| Crystal | Space group | Case | measured | Functional | Remark | Electron work function [eV] |
|---|---|---|---|---|---|---|
| YSi2 | P6/mmm | (11-20) surface, 4.1 Å film | YSi2 (phase not stated): work function = 3 eV | PBE | - | 4.31 |
| fcc Ru | - | (110) surface plane, 9.3 Å film | Ru (P63/mmc): work function = 4.52 eV (mean of literature values, surface cleanliness less certain) | optB86b-vdW | - | 4.58 |
| α-MoSi2 | I4/mmm | (001) surface, 15.7 Å film | MoSi2 (I4/mmm): work function = 4.73 eV | PBE | - | 4.46 |
| Ga3AlN4 | C2/m | (010) surface, 7.5 Å film | Al0.25Ga0.75N (alloy, P63mc): work function = 3.2 eV (film, (0001) face, Si-doped n-type, Al/Ga-polarity, 20 nm strained on GaN, cleaned surface, UPS) | PBE | - | 4.69 |
| Ca2N | R-3m | (11-20) surface plane, 8.9 Å film | Ca2N (R-3m): work function = 3.5 eV (photoemission) | PBEsol | - | 2.36 |
| MoS2 | - | I incorporated on the S sublattice in a sheet, 7.14% I | - | r2SCAN | doubtful | 4.71 |
| TaW | Cmmm | (100) surface, 9.7 Å film | - | PBEsol | - | 4.09 |
| InN | - | (110) slab, about 8 Å thick, with Y for the outermost In | - | PBEsol | - | 2.89 |